Benchmark for CsGdCdTe3 (Cmcm)

Volume: calculated: PBE+U 39.73 Å³/atom; DFT (PBE) 39.68 Å³/atom; r²SCAN+rVV10 37.3 Å³/atom | expt.: 37.29 Å³/atom (293 K, diffraction)
Density: calculated: DFT (PBE) 5.48 g/cm³; r²SCAN+rVV10 5.83 g/cm³ | expt.: 5.829 g/cm³ (orthorhombic, X-ray density)